DFT results

Q: What does rMS-RPBEl give for Ti₇InN₂ (space group Fm3̄m)?
A: The electronic density of states near the Fermi level (within about 0.2 eV) is 1.062 states/eV per atom.

Task: estimate the r2SCAN meta-GGA result for 6H-ZnS (space group P6₃mc) (+2% biaxial strain parallel to (101̄0), zero out-of-plane strain).
Answer: E_strain 8.287 meV atom⁻¹ and mean biaxial stress (tension positive) 3.452 GPa

Task: estimate the r2SCAN meta-GGA result for Ti₃N₂O (space group C2/m).
Answer: density ρ 5.401 g/cm3, average nearest-neighbour interatomic distance 2.083 Å, lattice parameter a 5.204 Å, unit-cell edge length b 9.043 Å, cell length c 5.202 Å and β (conventional cell) 109.5 degrees

Q: What does HSE06 hybrid DFT give for In₅As₄Sb (space group R3̄m) (remark: doubtful: it includes the strain energy of another functional's geometry)?
A: The E_f is -0.08 eV atom⁻¹.

Q: What does MS-B86bl give for ZnTiBr₆ (space group R3̄)?
A: The conduction-band effective mass is 1.26 m0.

Task: estimate the HSE06 hybrid DFT result for Sr₂Ca₃Ir₂ (space group C2/m) (remark: without LO-TO splitting).
Answer: highest phonon wavenumber at q = 0 (without LO–TO splitting) 226 1/cm

Task: estimate the AM05 result for Cs2HgS2 (space group C2/m) (remark: doubtful: it includes the strain energy of another functional's geometry).
Answer: E_f -0.95 eV atom⁻¹

Task: estimate the TASK result for BaScLiTe3 (space group P21/m).
Answer: calculated direct gap Eg,dir 1.485 eV

Task: estimate the PET-OMat-S (machine-learned potential) result for W₂Ir₃Co₃ (space group P6̄m2).
Answer: softest optical mode frequency at q = 0 (negative if unstable) 100.6 1/cm

Task: estimate the PET-OMat-S (machine-learned potential) result for MgHfTe₂ (space group P6₃/mmc).
Answer: C44 41.88 GPa, νH 0.283, speed of sound (longitudinal, polycrystalline) 3.819 km/s, aggregate shear-wave velocity VS 2.101 km/s and Debye temperature (elastic) 238.7 K

Q: What does PET-OMat-S (machine-learned potential) give for Pt₃Te₂ (space group R32) ((112̄0) in-plane biaxial strain of -1.5%)?
A: The volume per atom is 21.4 Å³ per atom.

Task: estimate the DFT (PBEsol) result for Fe₃Ir₃Co₈ (space group Cmmm) (+3% uniaxial strain parallel to [010]).
Answer: electronic density of states near the Fermi level (within about 0.4 eV) 1.263 states/eV per atom, spin polarization around the Fermi energy -22.61 %, largest on-site spin moment 2.610 μB, E_strain 5.868 meV atom⁻¹ and uniaxial stress (tension positive) 5.745 GPa

Task: estimate the EAM (force field) result for Co₂Cu₅ (space group R3̄m).
Answer: volume per atom 11.6 Å³ per atom

Task: estimate the DFT-LDA result for PbSnTe₂ (space group Amm2) (remark: doubtful: it includes the strain energy of another functional's geometry).
Answer: E_f -0.25 eV atom⁻¹

Task: estimate the SevenNet-l3i5 (machine-learned potential) result for Hf₅Mo₄Fe (space group P4/mmm) (remark: without LO-TO splitting).
Answer: highest phonon wavenumber at q = 0 (without LO–TO splitting) 183 1/cm

Q: What does PET-OMat-S+D3(BJ) (machine-learned potential) give for CsVN2 (space group Fd-3m) (+1% uniaxial strain along [110])?
A: The volume per atom is 18.3 Å³ per atom.

Q: What does TM give for tetragonal SrSi₂?
A: The calculated band gap Eg is 0.00 eV.
In experiments on SrSi2 (P4132), the band gap is 0.04 eV (infrared optical conductivity).

Q: What does r2SCAN meta-GGA give for GaAsO₄ (space group P2₁/c)?
A: The conduction-band effective mass is 0.28 m0.

Q: What does DFT (PBEsol) give for SrRu₂Ga₅ (space group Immm) (using the SrCo₂Ga₅ cell parameters)?
A: The average nearest-neighbour interatomic distance is 2.488 Å and the ⟨d⟩ from the Ru site to its 7 NNs is 2.482 Å.

Q: What does SCAN+rVV10 give for Pb₂Sn₂HgS₅ (space group Cm) (+1.5% biaxial strain parallel to (001), zero out-of-plane strain)?
A: The conduction-band effective mass is 0.33 m0.

Q: What does SevenNet-l3i5 (machine-learned potential) give for scheelite-type SrZnF₄?
A: The volume per atom is 15.1 Å³ per atom.
Experimentally, it has a volume of 14.42 Å³/atom (diffraction).

Task: estimate the DFT-LDA result for Ag2ZnSnSe3Te (space group Cm).
Answer: calculated band gap Eg 0.00 eV

Q: What does DFT (PBEsol) give for ZrRhPdCu (space group Pmmm) (remark: without LO-TO splitting)?
A: The highest phonon wavenumber at q = 0 (without LO–TO splitting) is 221 1/cm.

Q: What does DFT (PBEsol) give for Mo₄Co₃Pt₃ (space group P3m1)?
A: The magnetic moment is 0.42 μB per atom.